According to DFT (PBEsol), the point defect O_N (next to 1 Hf and 5 Ti) in hafnium titanium nitride HfTi₃N₂ (Amm2) (1 in 8) has an energy of substitution of -1.38 eV.
At the RPBE level, the cadmium magnesium telluride CdMgTe₂ (P-4m2) shows an average electron effective mass of 0.13 m0.
At the HSE06 hybrid DFT level, trigonal tellurium (P3₁21) shows a computed bandgap of 0.61 eV. Measurements on it find a band gap of 0.33 eV.
At the revPBE+D3(BJ) level, wurtzite germanium carbide(10-10) (P6₃mc) (16.9 Å film, hydrogen-capped) shows an ionization energy of 4.27 eV.
At the DFT (PBE) level, the (010) surface of HfSnO4 (P21/m) (7.0 Å film) shows a surface energy γ of 0.95 J/m².
According to MACE-MPA-0 (machine-learned potential), a (0 1 0) slab of manganese nickel phosphide MnNiP (Pnma) (6.9 Å film) has a surface energy γ of 1.78 J/m².
According to PET-OMat-S (machine-learned potential), Hf3Si3N8 (Imm2) has a volume of 11.3 Å³ per atom.
According to RPBE, the Co-Cu compound CoCu₂ (I4/mmm) has an electronic DOS in a window of about ±0.2 eV centered on the Fermi energy of 0.780 states/eV per atom, an average Fermi velocity of 3.649 10⁵ m/s, a DOS spin polarization near EF of -60.95 % and a largest single-site spin moment (m_max) of 1.610 μB.
According to DFT (PBEsol), a (1 0 0) slab of ruthenium palladium germanide RuPdGe₂ (P2₁) (14.5 Å film) has a surface energy γ of 1.12 J/m².
At the DFT (PBEsol) level, N substituting for O (site 3 of 4) in CsHSO4 (P21/c) (1 in 16) shows a lattice parameter along the a axis of 8.210 Å, a unit-cell parameter b of 5.786 Å, a lattice constant c of 11.10 Å, an avg. dopant–NN distance (2 neighbors) of 1.342 Å and a relative variation of the volume per atom of 1.529 %.
According to BLYP, the ruthenium nickel silicide RuNi₂Si₆ (P-3m1) (remark: doubtful: it includes the strain energy of another functional's geometry) has an enthalpy of formation of -0.06 eV atom⁻¹.
According to DFT (PBEsol), magnesium metavanadate (C2/m) has a lattice parameter along the a axis of 9.870 Å, a unit-cell parameter b of 3.461 Å, a lattice constant c of 7.000 Å and a ∠(a, c) of the conventional cell of 98.10 degrees. As measured, it has a = 9.296, b = 3.5, c = 6.741 Å (monoclinic brannerite-type, powder XRD, on the paper's own axes).
At the r2SCAN+rVV10 level, the neutral point defect V_F in tantalum fluoride Ta₂F (Fmmm) (36-atom cell, Ta-rich) (remark: doubtful: it includes the strain energy of another functional's geometry) shows a formation energy of 2.71 eV.
According to DFT-LDA, zinc telluride(10-10) (P6₃mc) (11.1 Å film) (remark: doubtful: it includes the strain energy of another functional's geometry) has a surface energy γ of 0.49 J/m². In experiments on ZnTe (F-43m), the surface energy is 0.56 J/m² ((110) face, fracture energy, fracture experiments).
At the DFT (PBE) level, the lanthanum gallium bromide La₃GaBr₃ (Pm-3m) shows an electronic DOS in a window of about ±0.4 eV centered on the Fermi energy of 0.388 states/eV per atom.
At the HSEsol level, a 2D slab of MoSeTe (Pmn2₁) (2 layers) (remark: doubtful) shows an ionization energy of 5.29 eV.